First-principles data

Calculations on rhombohedral Ge7Si2C (R3m) with hybrid DFT (HSE06) (remark: doubtful: it includes the strain energy of another functional's geometry) yield a formation energy per atom of 0.31 eV per atom.

With DFT-PBEsol, we obtain for cubic CrMg6 (Fm-3m) (remark: not the ground state) a minimum optical phonon frequency ω_min at the Γ point (imaginary modes negative) of -43.60 cm-1.

With LDA+U, we obtain for PuI3 (P63/m) a largest on-site spin moment of 5.239 Bohr magnetons.

Calculations on L10 NiPt (P4/mmm) with DFT-PBEsol yield a magnetization M of 0.48 μB per atom. In the lab, NiPt (disordered, Fm-3m) shows a saturation moment per atom of 0.25 μB (disordered, vibrating sample magnetometer).

Calculations on trigonal Al3SbAs2 (P-3m1) with rVV10 yield a formation energy per atom of -0.09 eV per atom.

With DFT-PBEsol, we obtain for trigonal Rh2Al3 (P-3m1) an atomic volume of 15.2 Å³ per atom.

With hybrid DFT (HSE06), we obtain for monoclinic magnesium tin nitride (Cm) a theoretical minimum direct band gap of 1.683 eV. In experiments on MgSnN2 (alloy, Fm-3m), the band gap is 2.3 eV.

Calculations on trigonal Pd3In2 (P-3m1) with M06-SX yield a theoretical energy gap of 0.00 eV.

Calculations on BaLaTi2O6 (P4/mmm) (at 20 GPa) with DFT (r2SCAN) yield an atomic volume of 11.4 Å³ per atom.

Calculations on cubic Ba2UNiO6 (Fm-3m) with DFT (r2SCAN) yield an atomic volume of 14.4 Å³ per atom.

With PET-OMat-S (machine-learned potential), we obtain for hexagonal Ru9Ni (P-6m2) (under biaxial strain of -2.4% in the (0001) plane) a strain-induced change in total energy of 31.29 meV atom⁻¹ and an average in-plane normal stress (+ tensile, − compressive) of -16.81 GPa.

Calculations on orthorhombic bismuth orthotantalate (Cmc21) with DFT-PBEsol yield an atomic volume of 13.8 Å³ per atom. Experimentally, BiTaO4 (Pnna) has a volume of 13.72 Å³/atom (diffraction).

Calculations on orthorhombic RuNiCu5Al (Pmm2) (at 2 GPa) with DFT-PBEsol yield a near-Fermi-level density of states (DOS, window half-width ≈ 0.2 eV) of 0.750 states/eV per atom.

With rVV10, we obtain for hexagonal UCo6Ge6 (P6/mmm) a near-Fermi-level density of states (DOS, window half-width ≈ 0.4 eV) of 0.972 states/eV per atom, a spin polarization ratio near the Fermi energy of 22.02 % and a largest on-site spin moment of 1.733 Bohr magnetons.

Calculations on VZn3 (P63/mmc) (on the lattice of VAu3) with PBEsol+DMFT yield a max. long-lived d moment (PM state) of 3.939 Bohr magnetons and a largest instantaneous d-electron local moment of 4.096 Bohr magnetons.

Calculations on tetragonal Cd4SnSe5 (I-4) (same cell size and shape as Cd4ZnSe5) with DFT-PBEsol yield a direction-averaged hole mass mh (harmonic mean) of 2.478 m0.

With DFT-PBEsol, we obtain for tetragonal Sc2AsBi (P4/mmm) a second-order elastic constant C13 of 26.47 GPa, a second-order elastic constant C33 of 177.5 GPa, a second-order elastic constant C44 of 28.59 GPa, a νH of 0.263, a speed of sound (longitudinal, polycrystalline) of 4.464 km/s and a S-wave velocity of the polycrystalline material of 2.530 km/s.

With DFT (r2SCAN), we obtain for tetragonal ordered Hf0.2Zr0.8N (I4/mmm) (under biaxial strain of +2.4% in the (001) plane) a unit-cell parameter a of 3.307 angstrom, a cell length c of 22.66 angstrom, a theoretical density of 8.220 g cm⁻³, an average nearest-neighbor distance ⟨dNN⟩ of 2.254 angstrom, a shortest N–neighbor distance in the first coordination shell of 2.223 angstrom and a maximum distance from N to its first-shell neighbors of 2.339 angstrom.

Calculations on cubic Rb2PdH6 (Fm-3m) (+1% biaxial strain in (001), no Poisson relaxation) with MGGAC (remark: doubtful) yield an effective mass of electrons of 0.73 m0.

With DFT-PBEsol, we obtain for tetragonal TiRuAl5 (P4/mmm) (under biaxial strain of -2% in the (001) plane) a near-Fermi-level density of states (DOS, window half-width ≈ 0.2 eV) of 0.384 states/eV per atom, a strain-induced change in total energy of 8.890 meV atom⁻¹ and an average in-plane normal stress (+ tensile, − compressive) of -4.530 GPa.

Calculations on orthorhombic copper antimony ditelluride (Cmmm) with DFT-PBEsol yield a bulk modulus K of 68 GPa.

Calculations on YCuTe2 (C2/m) with hybrid DFT (HSE06) yield a S-wave velocity of the polycrystalline material of 1.868 km/s and a Debye temperature ΘD from the average sound velocity of 203.7 K.

With DFT-PBEsol, we obtain for AgSnSb (P3m1) (+1% biaxial strain in the (0001) plane) a near-Fermi-level density of states (DOS, window half-width ≈ 0.2 eV) of 0.471 states/eV per atom, an average Fermi velocity of 9.488 10⁵ m/s, a strain-induced change in total energy of 0.334 meV atom⁻¹ and an average in-plane normal stress (+ tensile, − compressive) of 0.031 GPa.

Calculations on tetragonal Ca2ScNbO6 (P4/mmm) with DFT-PBEsol (remark: doubtful) yield an effective mass of electrons of 0.41 m0.